hexagonal Sc5As3 (space group P63/mcm), neutral As_i defect, 32-atom cell / r2SCAN+SOC / DOS near EF (about ±0.4 eV): 0.705 states/eV per atom
monoclinic In3Ga4P5As2 (space group Cm), neutral F_i defect, 42-atom cell / r2SCAN meta-GGA (remark: doubtful) / computed widest gap in the density of states around EF: 0.538 eV
c-diindium trioxide, Sr_In defect (site 2 of 2), 1 in 16 / DFT (PBEsol) / M_tot per cell: 0.999 Bohr magnetons / maximum local spin moment: 0.081 Bohr magnetons
monoclinic In7As5Sb2 (space group C2/m), Sn_Sb defect, 1 in 4 / HSE06 hybrid DFT / substitutional energy: 0.25 eV
Ca2CdSbBi (space group Cmc21) / r2SCAN meta-GGA / lowest zone-center optical phonon frequency (negative if imaginary): 41.64 cm^-1
B20 cobalt monosilicide (space group P213), Be_Si defect, 25% Be / r2SCAN+SOC / M_tot per cell: 2.059 Bohr magnetons / maximum local spin moment: 0.633 Bohr magnetons / maximum absolute site-resolved orbital moment m_orb: 0.018 Bohr magnetons
orthorhombic ordered GaSe0.5S0.5 (space group Pmn21), sheet, 1 layer / sX-LDA / CBM depth below vacuum: 3.94 eV
orthorhombic IrSn2Pb2 (space group Pnc2) / DFT (PBEsol) / DOS near EF (about ±0.4 eV): 0.424 states/eV per atom / ΔE_mix vs. P4/nbm IrSn4 and P4/nbm IrPb4: 13.82 meV atom⁻¹
orthorhombic Ni5Si (space group Cmmm), neutral V_Ni defect (site 2 of 3), 36-atom cell / r2SCAN meta-GGA (remark: doubtful) / M_tot per cell: 10.33 Bohr magnetons
tetragonal Y4TaN5 (space group I4) / SCAN+rVV10 / DOS near EF (about ±0.4 eV): 0.224 states/eV per atom
PtTeSeS3 (space group P-1) / rVV10 / volume per atom: 23.4 Å3/atom
ScHf3N2 (space group P-3m1), neutral N vacancy (next to 4 Hf and 2 Sc), 36-atom cell, from the pure elements / r2SCAN meta-GGA / energy of formation: 4.18 eV
trigonal Eu2O2S(11-20) surface (space group P-3m1), 5.8 Å film / DFT (PBEsol) (remark: doubtful: differences from other cells or methods may come from unequal k-meshes, smearings or other settings) / maximum local spin moment: 6.153 Bohr magnetons
monoclinic LiAlP2S6 (space group C2/c), sheet, 1 layer / mBEEF / CBM depth below vacuum: 3.51 eV
triclinic Ge10Si5C (space group P1), neutral V_Ge defect (site 5 of 10), 32-atom cell / DFT-LDA / DOS near EF (about ±0.4 eV): 0.161 states/eV per atom
monoclinic Sn5Ge2Si5 (space group Pm), Pb_Sn defect (next to 1 Ge and 3 Sn), 1 in 10 / HSE06 hybrid DFT / DOS near EF (about ±0.4 eV): 0.074 states/eV per atom
tetragonal Hf2WGa2 (space group P4/mbm) / SevenNet-l3i5 (machine-learned potential) / lowest zone-center optical phonon frequency (negative if imaginary): 60.61 cm^-1
monoclinic Sr2SnS3 (space group C2/c) / PBEsol+D3(BJ) (remark: doubtful: it includes the strain energy of another functional's geometry) / E_f: -1.75 eV/atom
triclinic Pb5Sn2Se7 (space group P-1), neutral V_Se defect (next to 5 Pb and 1 Sn), 28-atom cell, from the pure elements / PET-OMat-S (machine-learned potential) / energy of formation: 2.16 eV
monoclinic Ba2BiSbO6 (space group C2/m) / rSCAN (remark: doubtful: it includes the strain energy of another functional's geometry) / ΔE_mix vs. C2/m BaBiO3 and C2/m BaSbO3: -141.6 meV atom⁻¹
triclinic NiPd2Sn4 (space group P1) / r2SCAN+rVV10 / DOS near EF (about ±0.4 eV): 0.381 states/eV per atom / ΔE_mix vs. C2/m Ni3Sn4 and C2/m Pd3Sn4: 12.02 meV atom⁻¹
tetragonal ZrIr2Cu (space group P4/mmm), neutral V_Cu defect, 32-atom cell, from the pure elements / r2SCAN meta-GGA / energy of formation: 1.95 eV
Zr2VMnGe2 (space group P-4m2), (001) surface, 14.1 Å film / DFT (PBEsol) / magnetization M: 0.31 μB per atom
hexagonal HfNbCSn (space group P63mc) / r2SCAN meta-GGA / a: 3.261 Å / lattice parameter c: 14.31 Å / mass per unit volume: 10.13 g/cm3 / average nearest-neighbor distance: 2.423 Å / shortest interatomic distance d_min: 2.233 Å
tetragonal Cu3Sn (space group I4/mmm) / r2SCAN+SOC / volume per atom: 14.0 Å3/atom [experimental value: Cu3Sn (Cmcm): volume 14.29 Å³/atom (293 K, diffraction)]
tetragonal CaIrPtSi2 (space group P4/nmm), neutral Si_i defect, 30-atom cell, from the pure elements / BLYP (remark: doubtful: it includes the strain energy of another functional's geometry) / energy of formation: 4.09 eV
orthorhombic Ti2Co3NiSi4 (space group C222) / PET-OMat-S (machine-learned potential) / volume per atom: 12.9 Å3/atom
monoclinic Sn4AsSeS2 (space group P2/m), Br_S defect (site 1 of 2), 1 in 8 / MACE-MPA-0 (machine-learned potential) / substitutional energy: -0.24 eV
tetragonal Ba3SrCa2 (space group P4/mmm) / r2SCAN meta-GGA / DOS near EF (about ±0.2 eV): 1.619 states/eV per atom
Ni12ZnSb3 (space group P4/mmm), Ag substituting for Ni (site 3 of 5), 8.33% Ag / DFT (PBEsol) / DOS near EF (about ±0.4 eV): 0.783 states/eV per atom
orthorhombic YVO3 (space group Pnma) / HSE06 hybrid DFT / computed widest gap in the density of states around EF: 2.371 eV / computed E_LUMO − E_HOMO: 2.371 eV / maximum local spin moment: 1.850 Bohr magnetons [experimental value: band gap 1.6 eV (orthorhombic distorted perovskite, single crystal, spectroscopic ellipsometry), ordered moment 1.6 μB (distorted perovskite, below 71 K, for V, neutron scattering)]
cubic VRuRhZn(110) surface (space group F-43m), 8.4 Å film / HSE06 hybrid DFT / DOS near EF (about ±0.2 eV): 0.479 states/eV per atom